First-principles data

| Compound | Symmetry | System | Functional | Remark | Ionization potential [eV] | measured |
|---|---|---|---|---|---|---|
| SnO | Pbcm | sheet, 1 layer | rev-vdW-DF2 | - | 5.21 | SnO (P4/nmm): ionisation energy = 4.65 eV (film, p-type, measured in air, photoelectron spectroscopy in air) |
| Ga5P3As2 | R3m | (11-20) facet, 7.9 Å slab | DFT (LDA) | - | 5.30 | - |
| Hf2SnS6 | C2/m | ultrathin sheet, 2-layer stack | PW91 | - | 6.59 | - |
| R8 Si | R-3 | (10-11) surface, 15.0 Å film, hydrogen-capped | DFT-PBEsol | - | 4.13 | - |
| HfZrO4 | I4_1/a | (110) facet, 5.4 Å slab | HSE06@PBE | - | 6.67 | - |
| α-SnSe | Pnma | ultrathin sheet, 3-layer stack | r²SCAN+rVV10 | - | 4.65 | SnSe (orthorhombic (GeS-type, Pnma)): ionisation energy = 4.92 eV ((100) face, XPS secondary cut-off) |
| SrCa2F6 | Immm | (110) surface, 13.0 Å film | HSE06@PBE | - | 9.67 | - |
| β-NaFeO2-type MgSiN2 | - | (010) facet, 9.7 Å slab | DFT-PBEsol | doubtful: the k-points may have missed a band edge, or a crossing of bands | 5.54 | - |
| Al2PAs | R3m | (11-20) facet, 9.9 Å slab | SCAN | - | 5.75 | - |
| SiGe | C2/m | (001) facet, 20.1-Å-thick slab passivated with hydrogen | DFT-r2SCAN | - | 4.75 | - |
| Cd5S3SeTe | R3m | (11-20) facet, 6.4 Å slab | DFT-PBE | - | 5.48 | - |
| wurtzite CdTe | P6_3mc | (11-20) facet, 11.7 Å slab | DFT-PBEsol | - | 5.34 | CdTe (phase not stated): ionisation energy = 5.78 eV (photothreshold) |
| Al6SbAs5 | P31m | (10-10) facet, 18.3 Å slab | HSE06@PBE | - | 5.50 | - |
| Ge2SSe | P2_1/m | ultrathin sheet, number of layers: 1 | HSE06@PBE | - | 4.82 | Ge2SSe (alloy, Pnma): ionisation energy = 5.6 eV (XPS) |
| anti-Ruddlesden-Popper Ca4P2O | - | (100) facet, 4.5 Å slab | PBE+D3(BJ) | - | 3.10 | - |
| CdSiNSb | P3m1 | (11-20) surface, 7.8 Å film | DFT-PBE | - | 4.81 | - |
| W2Mo3S3Se7 | Cm | ultrathin sheet, number of layers: 1 | r²SCANh | doubtful | 5.92 | - |
| Ba2LaTaO6 | C2/m | (010) surface, 6.1 Å film | DFT-PBEsol | - | 4.24 | - |
| PtSeTe | P3m1 | (11-20) facet, 3.9 Å slab | DFT-PBEsol | - | 4.21 | - |
| In2Si2O7 | C2/m | (110) facet, 5.2 Å slab | HSE06@PBE | - | 8.66 | - |
| In2GaSbAs2 | P3m1 | (11-20) surface, 8.8 Å film | DFT-HSE06 | - | 5.20 | - |
| In2SeS | Pm | sheet, 2 layers | DFT (LDA) | - | 6.03 | - |
| α-Li2O | - | (111) facet, 13.4 Å slab | DFT-PBE | - | 3.94 | - |
| HfSiC2 | P3m1 | (11-20) surface, 8.3 Å film | DFT-PBEsol | - | 3.87 | - |
| alpha-V2O5 | Pmmn | (010) facet, 11.7 Å slab | DFT-r2SCAN | - | 6.90 | - |
| MgZnTe2 | P3m1 | (11-20) facet, 8.9 Å slab | PW91 | - | 5.67 | - |
| SnGeSe2 | Pmc2_1 | ultrathin sheet, number of layers: 1 | DFT-PBEsol | doubtful | 4.76 | - |
| Si2N2O | - | slab model of the (110) surface, roughly 9 Å in thickness, outermost N sites occupied by As | HSE06@PBE | - | 5.95 | - |
| Mo2WS3Se3 | - | ultrathin sheet | HSEsol | doubtful | 6.38 | - |
| In5NP2As2 | R3m | (11-20) surface, 8.3 Å film | DFT-PBE | - | 5.14 | - |
| CdZn2S3 | I-4m2 | (100) facet, 7.9 Å slab | PBE+U | - | 6.04 | - |
| BiSbTe3 | - | neutral Te vacancy (next to 1 Bi and 2 Sb) in a sheet, 20-atom cell | PW91 | doubtful | 4.66 | - |